When intermetallic Nb$_3$In (Pm-3n) is calculated with r2SCAN, the mass per unit volume is 8.75 g/cm³, the energy relative to competing phases is 33 meV atom⁻¹, the atomization energy per atom is 5.48 eV atom⁻¹ and the Fermi-level density of states is 1.62 per eV per atom.
We ran linear response in r2SCAN on A15 V3As (Pm-3n) and found that its EPC constant λ calculated with r2SCAN is 0.41.
We ran r2SCAN on antiperovskite La3InO (Pm-3m) and found that its compression modulus is 70 GPa.
We ran r2SCAN, at 300 K with vibrations on intermetallic CaNi$_2$Al (P6$_3$/mmc) and found that its equilibrium volume at 300 K (r2SCAN + phonons) is 18.22 Å³ per atom.
When cobalt arsenic sulfide (CoAsS) (P2$_1$3) is calculated with r2SCAN, the largest principal effective mass of holes is 0.57 m_0, the splitting between the top two valence bands at the VBM is 0.43 eV, the closest approach in energy of the top valence band to the next lower band around the VBM is 0.17 eV and the magnitude of the exchange splitting of the valence band edge is 0.00 eV.
We ran r2SCAN's bands fitted to HSE06's (with spin-orbit coupling) on SiTeS (Pbcm) (temperature: 600, bands: hse06, carriers: electrons, doping: 19) and found that its energy gap E$_g$ of the band structure used, at the HSE06+SOC level is 1.91 eV.
We ran r2SCAN, from the Fermi surface on sodium calcium tantalum oxide (NaCaTa$_2$O$_6$) (R32) and found that its average Drude plasma frequency is 3.78 eV.
We ran isotropic Eliashberg theory in r2SCAN on Zr6N2H (Pnnm) and found that its T$_c$ obtained from the isotropic Eliashberg equations with the r²SCAN functional is 2.0 K.
When KNbOI$_4$ (C2) is calculated with G0W0 from r2SCAN, the G₀W₀ onset energy for fast impact ionization by hot electrons is 7.73 eV, the calculated G0W0 band gap used for the impact ionization rates is 2.58 eV, the onset of fast hole impact ionization (II) in one-shot GW is 11.6 eV and the G0W0 electron lifetime at 15 eV above the CBM is 1.02 fs.
When hocartite (Ag$_2$FeSnS$_4$) is calculated with r2SCAN, the heat of formation is -0.38 eV atom⁻¹. In experiments on it, the formation enthalpy is -322.1 kJ/mol (298 K, solid-state EMF).
When Ca2OS (Pmmn) is calculated with HSE06, the heat of formation is -2.58 eV atom⁻¹.
When magnesium gallium germanide (Mg$_6$GaGe$_2$) (Immm) (gap: HSE06, wavelength: 365, period: 100, width: 30, height: 150) is calculated with Meep, on PBEsol, the extinction ratio of the wire grid at 365 nm is 33.0 dB and the optical transmission through the wire-grid polarizer (WGP) at 365 nm is 74 %.